Computed values

DFT (PBEsol) predicts that BaBiSe2F (P4/nmm) (remark: doubtful) has a directionally averaged hole effective mass (harmonic mean) of 1.421 m_0.
WC gives LaZn3Al (I4mm) (uniaxial strain ∥ [110]: +1.6%, transverse dimensions constant) an electronic DOS in a window of about ±0.2 eV centered on the Fermi energy of 0.444 states/eV per atom, an E_strain of 2.276 meV/atom and a uniaxial stress (+ tensile, − compressive) of 2.228 GPa.
PET-OMAD-S (machine-learned potential) gives ordered Tl2Cd0.5Hg0.5Se2 (P2/m) a formation energy from the elements of -0.25 eV per atom.
PBEsol+U predicts that Mg2MoInO6 (R3) (+1% isotropic strain within the (0001) plane) has a theoretical bandgap of 0.00 eV.
DFT (PBEsol) predicts that Ag4Mg5In (P4/mmm) has a crystal density of 5.938 g/cc, an average nearest-neighbor distance ⟨dNN⟩ of 2.868 angstrom, a lattice parameter along the a axis of 3.257 angstrom, a unit cell dimension c of 17.61 angstrom and an average In-site bond length (14 nearest neighbors) of 3.287 angstrom.
PET-OMat-S (machine-learned potential) predicts that ScNiGa (P-62m) has a C44 of 71.89 GPa, a νH of 0.296, a polycrystalline longitudinal sound velocity of 5.353 km/s, a polycrystalline transverse sound velocity of 2.882 km/s and a Debye temperature from elastic constants of 383.1 K.
r2SCAN meta-GGA gives Bi2O3 (bismuth sesquioxide) (P-421c) a cell volume per atom of 17.3 Å^3/atom. Experimentally, Bi2O3 (P-421c) has a volume of 16.91 Å³/atom (diffraction).
BEEF-vdW gives MgCdTe2 (Cm) (Cm order with 54% unlike pairs) (remark: doubtful: it includes the strain energy of another functional's geometry) a formation energy from the elements of -0.66 eV per atom.
r²SCAN+SOC predicts that Ta3TiC2Si2 (P3m1) has a cell volume per atom of 13.5 Å^3/atom.
SOGGA11 predicts that W4VB6 (Cmmm) has an electronic DOS in a window of about ±0.4 eV centered on the Fermi energy of 0.406 states/eV per atom.
r2SCAN meta-GGA predicts that SrP6 (Fddd) (under 2 GPa pressure) has a cell volume per atom of 20.0 Å^3/atom.
MACE-MPA-0 (machine-learned potential) gives Sc4SbTe3 (Pmmm) a cell volume per atom of 25.7 Å^3/atom.
HSE06 hybrid DFT predicts that Ge2SiC (R-3m) has a theoretical bandgap of 0.00 eV.
DFT-LDA gives ZnAs2Te (R3m) (+1% isotropic strain within the (0001) plane) (remark: doubtful) an electron effective mass m* of 0.20 m_0.
r²SCAN+rVV10 gives Mg8TiSi3S16 (Pm) a theoretical bandgap of 2.36 eV.
r2SCAN meta-GGA predicts that K4AuH3 (Fmmm) (remark: doubtful) has an electron effective mass m* of 0.46 m_0.
r²SCAN+D3(BJ) gives ordered In0.5Ga0.5P0.75As0.25 (Pm) a formation energy from the elements of -0.37 eV per atom.
r2SCAN meta-GGA predicts that In2Ge2S7 (Fd-3m) (under 4 GPa pressure) has a lattice parameter along the a axis of 12.00 angstrom, a crystal density of 4.609 g/cc, an average nearest-neighbor distance ⟨dNN⟩ of 2.419 angstrom, a min. In–1NN distance of 2.598 angstrom, a distance from indium to the furthest atom in its first coordination sphere of 2.904 angstrom and a volume change of -4.190 %.
PET-OMAD-S (machine-learned potential) gives ordered Sn1.5Ge3.5Pb (Cm) a bulk modulus of 47 GPa.
PET-OMAD-S (machine-learned potential) gives In2Ge2O7 (Fd-3m) (-1.5% biaxial strain in the (111) plane) an E_strain of 4.311 meV/atom and a mean in-plane normal stress in the tension-positive convention of -4.462 GPa.
rVV10 gives C7Cl5N (Pc) a shear modulus (VRH average) of 4.71 GPa, a Young's modulus (Voigt–Reuss–Hill average) of 12.56 GPa and a νH of 0.334.
DFT-LDA predicts that beta-molybdenum diboride (remark: doubtful: it includes the strain energy of another functional's geometry) has a formation energy from the elements of -0.48 eV per atom. Experimentally, MoB2 (phase not stated) has a formation enthalpy of -23 kcal/mol, or -0.332 eV/atom (298 K).
r2SCAN meta-GGA predicts that Ca2LaInSi (I4mm) has a formation energy from the elements of -0.44 eV per atom.
PET-OMat-S (machine-learned potential) gives BaPb2Te2Se (Immm) a shear modulus (VRH average) of 16.09 GPa, a Young's modulus (Voigt–Reuss–Hill average) of 42.01 GPa, a νH of 0.305, a polycrystalline longitudinal sound velocity of 2.913 km/s, a polycrystalline transverse sound velocity of 1.542 km/s and a Debye temperature from elastic constants of 155.1 K.